Simulation summary

- ramsdellite TiO₂: PBE cell volume per atom 12 A^3/atom [lab value: volume = 11.43 Å³/atom (diffraction)]
- Cu₂CoAl intermetallic in #164, +1.5% strain applied along the [0001] axis: PET-OMat-S (machine-learned potential) cell volume per atom 12 A^3/atom
- Cs₂Mn₂Ge₂O₇ in #162: PBE+U cell volume per atom 15 A^3/atom
- VPtSi in F-43m, at 16 GPa: r2SCAN cell volume per atom 15 A^3/atom
- TaOsInZn intermetallic in #99, under 8 GPa: PBEsol cell volume per atom 15 A^3/atom
- magnesium palladium oxide (MgPdO₂) in #166: PBEsol cell volume per atom 10 A^3/atom
- Y₂AsPO₈ in #119: SevenNet-l3i5 (machine-learned potential) cell volume per atom 13 A^3/atom
- vanadium niobium nitride (V₂NbN₃) in #174, +0.75% biaxial strain parallel to (0001): PET-OMAD-S (machine-learned potential) cell volume per atom 10 A^3/atom
- MnSbO3 in R3m, -3% biaxial strain in the (0001) plane: PBEsol cell volume per atom 12 A^3/atom
- niobium molybdenum chromium nitride (Nb₃MoCrN₅) in #156, under 6 GPa: PBEsol cell volume per atom 10 A^3/atom
- lead mercury sulfide (Pb₂HgS₃) in #156: PBEsol cell volume per atom 31 A^3/atom
- Hf₅CN₄ in #166: PBE cell volume per atom 12 A^3/atom
- cubic GeTe in #225: rSCAN cell volume per atom 27 A^3/atom [lab value: volume = 26.81 Å³/atom (diffraction)]
- B2 MgAg in Pm-3m, -0.75% biaxial strain in the (111) plane: PBEsol cell volume per atom 17 A^3/atom [lab value: unstrained MgAg (Pm-3m): volume = 18.00 Å³/atom (diffraction)]
- tin rhenium telluride (SnReTe₄) in #187, under 3 GPa: rVV10 cell volume per atom 28 A^3/atom
- 2H-Si₀.₅Ge₀.₅: SevenNet-0 (machine-learned potential) cell volume per atom 22 A^3/atom